Calculated properties

[DFT (PBE)] trigonal intermetallic FePtNi4 [P3m1, No. 156], -1% biaxial strain in the (0001) plane: net magnetic moment = 0.9 μB/atom
[DFT (PBEsol)] monoclinic europium gallium oxide EuGaO3 [C2/m, No. 12], +0.8% uniaxial strain along [100]: net magnetic moment = 1.2 μB/atom
[DFT (PBEsol)] hexagonal intermetallic CeGa2 [P6/mmm, No. 191]: net magnetic moment = 0.1 μB/atom; vs experimental value: saturation moment per atom 0.4667 μB
[DFT (PBE)] orthorhombic manganese tin sulfide Mn2SnS4 [Cmmm, No. 65], +2.4% biaxial strain in the (001) plane: net magnetic moment = 0.0 μB/atom